Simulation summary

Hf₂SSe₃ [Pm] was studied in rev-vdW-DF2, where its CBM effective mass equals 0.43 m0. GeNa₄OS₅Si [Cm] was studied in SevenNet-l3i5 (machine-learned potential), where its transverse elastic wave velocity in the polycrystal equals 2.195 km/s and its Debye temperature (elastic) equals 256.2 K. Within r2SCAN+D4, the L12 Ag₃Mg (111) surface (4.7 Å film) (remark: doubtful: it includes the strain energy of another functional's geometry) is found to have a surface energy of 1.00 J m⁻². ZrS2 [Pca21] was studied in DFT (r2SCAN), where its atomic volume equals 20.2 Å^3/atom. Within HSE06@PBE, a (0001) film of Rh2S3 (about 8 Å thick, with In for the outermost Rh) is found to have a theoretical direct band gap of 2.058 eV. Within DFT (r2SCAN), the titanium disulfide (010) surface [Pca2₁] (11.8 Å film) is found to have a surface energy of 0.37 J m⁻². Within SCAN, Mo₃NbS₇Se [P3m1] is found to have a D(E) averaged from about 0.4 eV below to about 0.4 eV above E_F of 0.183 states/eV per atom. antiperovskite Ni3CdC [Pm-3m] was studied in DFT (PBEsol), where its unit-cell parameter a equals 3.812 Å. In the lab, it shows a = 3.844 Å (powder). Within DFT (LDA), the (11-20) surface of Ga3AlP2As2 [R3m] (5.9 Å film) is found to have an EA of 5.14 eV. Within DFT (PBE), Ge₂NbTi [Cmmm] is found to have a D(E) averaged from about 0.4 eV below to about 0.4 eV above E_F of 0.585 states/eV per atom. Within DFT (LDA), a neutral zinc antisite on the selenium site (site 3 of 3) in Se₃TeZn₄ [R3m] (32-atom cell) is found to have a theoretical HOMO-LUMO gap of 0.000 eV. Within DFT (PBE), the N₅Sc₄Y (100) surface [C2/m] (18.8 Å film) is found to have a surface energy of 2.78 J m⁻². Within DFT (r2SCAN), GaO₆TaTi [P4₂nm] is found to have a theoretical widest band gap in the vicinity of the Fermi level of 2.227 eV and a theoretical HOMO-LUMO gap of 2.227 eV. Carbon on the nitrogen site (site 6 of 8) in GeN₈Si₃Sn₂ [Pm] (6.25% C) was studied in PBE0@PBE, where its theoretical HOMO-LUMO gap equals 2.812 eV, its net spin magnetic moment per cell equals 1 μ_B and its maximum spin magnetic moment on a single atom equals 0.249 μ_B. Within DFT (PBEsol), the GePt₂Si (100) surface [Pmn2₁] (7.3 Å film) (remark: doubtful) is found to have a D(E) averaged from about 0.2 eV below to about 0.2 eV above E_F of 0.407 states/eV per atom. Within HSE06@PBE, the (100) surface of KAuS [Cmcm] (12.5 Å film) is found to have a theoretical E_g of 2.97 eV. Yttrium on the zirconium site in HZO [Pban] (1 in 4) was studied in DFT (PBEsol), where its unit-cell parameter a equals 5.112 Å, its b lattice parameter equals 5.151 Å, its cell length c equals 5.094 Å, its ⟨d_NN⟩ (dopant site, 8-fold coordination) equals 2.318 Å and its per-atom volume change ΔV/V_0 equals 2.121 %. Within HSE06@PBE, the (100) surface of HfO2 [P42/nmc] (5.3 Å film) is found to have a theoretical direct band gap of 4.258 eV. In the lab, bulk HfO2 (monoclinic, P21/c) shows a smallest direct gap of 5.61 eV (powder, 300 K, diffuse reflectance). Within DFT (PBEsol), phosphorus on the carbon site in CHfNTi [R3m] (1 in 7) is found to have a unit-cell parameter a of 3.164 Å, a cell length c of 15.38 Å, a ⟨d_NN⟩ (dopant site, 6-fold coordination) of 2.392 Å and a per-atom volume change ΔV/V_0 of 3.467 %. the Be₃S₂Se₂Zn (11-20) surface [R3m] (5.4 Å film) was studied in hybrid DFT (HSE06), where its ionization potential equals 6.69 eV. Ag substituting for Zn in ZnGaAlO4 [Imma] (1 in 4) was studied in PBE+D3(BJ), where its net spin magnetic moment per cell equals 1 μ_B and its maximum spin magnetic moment on a single atom equals 0.399 μ_B. Within revPBE, an atomically thin sheet of zirconium nitride chloride [R-3m] (1 layer) is found to have a theoretical direct band gap of 2.169 eV. When bulk ZrNCl (R-3m) is measured, the smallest direct gap is 3.4 eV (at an unstated temperature, by optical absorption). A neutral nitrogen monovacancy in Li₂NO₂P [Cmc2₁] (48-atom cell, from the pure elements) was studied in SevenNet-l3i5 (machine-learned potential), where its defect formation enthalpy ΔH_f equals 2.91 eV. Within hybrid DFT (HSE06), the CoIn₂Na₃O₆ (010) surface [C2/m] (14.1 Å film) is found to have an ionization potential of 5.63 eV. A sheet of MoSSe [P63mc] (3 layers) was studied in r2SCAN+rVV10 (remark: doubtful), where its EA equals 3.70 eV. An atomically thin sheet of Se₄SnTi [C2/m] (2 layers) was studied in DFT (LDA), where its D(E) averaged from about 0.2 eV below to about 0.2 eV above E_F equals 0.248 states/eV per atom. Tungsten on the tantalum site (site 3 of 3) in C₆Ta₅V [P-3m1] (20% W) was studied in DFT (PBE), where its unit-cell parameter a equals 3.127 Å, its cell length c equals 15.21 Å, its ⟨d_NN⟩ (dopant site, 6-fold coordination) equals 2.198 Å and its per-atom volume change ΔV/V_0 equals -1.143 %. CuLi₂MoO₈W [P1] was studied in DFT (PBEsol), where its maximum spin magnetic moment on a single atom equals 0.582 μ_B. A neutral scandium monovacancy (site 3 of 3) in AlInN₅Sc₃ [Cm] (30-atom cell, from the pure elements) was studied in MACE-MPA-0+D3(BJ) (machine-learned potential), where its defect formation enthalpy ΔH_f equals 7.62 eV. RuFe2Ni3 [P4/mmm] was studied in DFT (PBE), where its magnetic moment per atom equals 1.23 μB per atom. The (110) surface of Heusler LiAg2Sn [Fm-3m] (9.3 Å film) was studied in DFT (PBEsol), where its E_vac − E_F equals 4.19 eV. The (0001) surface of hexagonal diamond Sn [P63/mmc] (11.6 Å film, hydrogen-capped) was studied in DFT (PBE), where its nucleus-to-nucleus film thickness excluding hydrogen atoms equals 8.543 Å and its minimum pair distance r_min (H atoms omitted) equals 2.857 Å.